Calculated properties

HfSe2 (space group R-3m), +3% (0001) biaxial strain by r²SCAN+D3(BJ) -> volume 26.8 Å³/atom
SnGe7Pb4 (space group P3m1) by WC -> volume 30.2 Å³/atom
TaWTi2C4 (space group Pmm2) by r²SCAN-L -> volume 11.0 Å³/atom
Sc4Se3S (space group Pm-3m) by PET-OMAD-S (machine-learned potential) -> volume 19.0 Å³/atom
ZrAl2Ga (space group I4/mmm) by DFT-LDA -> volume 16.8 Å³/atom
NbSiC (space group P4/nmm) by optB86b-vdW -> volume 12.1 Å³/atom
AlN (space group R3m), under uniaxial strain of +1.6% in the [0001] direction by MEAM (force field) -> volume 10.5 Å³/atom; vs measured: unstrained AlN (P63mc): volume 10.43 Å³/atom (diffraction)
ordered CdS0.75Se0.25 (space group Cm) by r2SCAN meta-GGA -> volume 26.2 Å³/atom
MgZn4Se3Te2 (space group R3m), +2% biaxial strain in the (0001) plane by DFT-LDA -> volume 25.6 Å³/atom
Au4BP (space group P4/mmm) by GGA-PBEsol -> volume 16.3 Å³/atom
GaN (space group R3m), at 5 GPa by r2SCAN meta-GGA -> volume 11.1 Å³/atom; vs measured: GaN (P63mc) at ambient pressure: volume 11.52 Å³/atom (diffraction)
Hf3ZrSn2C2 (space group P3m1) by GGA-PBEsol -> volume 17.1 Å³/atom
Ca2MgAsSb (space group Cmc21) by PET-OMAD-S (machine-learned potential) -> volume 27.2 Å³/atom
TiRuNiAl (space group P4mm) by PET-OMAD-S (machine-learned potential) -> volume 13.1 Å³/atom
AuAlS2 (space group R-3m) by PET-MAD-S 1.6 (machine-learned potential) -> volume 19.4 Å³/atom
HgCd3STe3 (space group Amm2) by HSE06 hybrid DFT -> volume 32.8 Å³/atom
CaRuPdIn (space group F-43m) by PET-OMat-S (machine-learned potential) -> volume 18.7 Å³/atom
Au3GeS4 (space group I-42m) by r2SCAN meta-GGA -> volume 21.8 Å³/atom
Ti2Au2In3Ga (space group Fmmm) by GGA-PBEsol -> volume 18.0 Å³/atom
In4P3N (space group R3m) by r2SCAN meta-GGA -> volume 23.1 Å³/atom
VW2N3 (space group P-62c) by DFT-LDA -> volume 9.3 Å³/atom
BeInAlSe4 (space group I-4) by DFT-LDA -> volume 23.0 Å³/atom
Li2HgBr4 (space group I-42m), at 0.5 GPa by PET-MAD-S 1.6 (machine-learned potential) -> volume 28.1 Å³/atom
CsLi2Sb (space group R-3m) by MACE-MPA-0+D3(BJ) (machine-learned potential) -> volume 30.6 Å³/atom